DFT results

crystal  space group  functional  cell volume per atom [Å3/atom]  measured
Dion–Jacobson layered perovskite CsSr2Nb3O10  -  r2SCAN  15  volume 14.71 Å³/atom (diffraction)
Ca7Zr8Sb(BO3)16  P-1  PBE0  12  -
CdZn4Te4S  Imm2  r2SCAN  28  -
Hf3MoZn2  Cmmm  r2SCAN  18  -
PuPd7  Fm-3m  r2SCAN  16  -
BiInO2  P63/mmc  r2SCAN+rVV10  17  -
Y3SiS2  Immm  r2SCAN  23  -
ordered In0.125Ga0.875Sb  F-43m  r2SCAN+rVV10  29  -
DyPd2As2  I4/mmm  PBEsol  18  -
alpha-gallium oxide  R-3c  r2SCAN+U  10  Ga2O3 (C2/m): volume 10.44 Å³/atom (273 K, diffraction)
Sr2ScGaO5  Ima2  HSE06  14  -
Ag2BeSiO4  I-4  r2SCAN  11  -
Gd3Y5O12  R-3  r2SCAN  15  -
PbNbTe6  C2/m  r2SCAN+rVV10  31  -
Ta2Ru  I4/mmm  r2SCAN  16  -
AuInTe2  I-42m  r2SCAN+rVV10  33  -
LaCuAl3  I4mm  r2SCAN  20  -
Zr2Cu  I4/mcm  r2SCAN  19  Zr2Cu (I4/mmm): volume 19.33 Å³/atom (diffraction)
praseodymium gallate  Pnma  r2SCAN+rVV10  12  -
TaGa2  P6_3/mmc  r2SCAN  15  -
Pb3GeO5  P2_1  r2SCAN  17  volume 16.69 Å³/atom (diffraction)
Ti15VSi16  Cm  r2SCAN  15  -
MoCd8Zn7Si16P32  I-4  r2SCAN  20  -
CaCd2ZnTe4  I-4  r2SCAN+rVV10  35  -
Cu2RhO5  C2/c  r2SCAN  10  -
Pr3Si2  P4/mbm  r2SCAN  27  -
Sb2SiO5  Cmc2_1  HSE06  14  -
Zr4NbC4  I4/m  PBEsol  14  -
La12Ni6Pb  Im-3  r2SCAN+rVV10  28  -
OsZn8Ge7As12P4  P1  r2SCAN  22  -
Sc5Zr3N8  R-3m  r2SCAN+rVV10  12  -
Ga16Ge8OS7  I-4  r2SCANh  21  -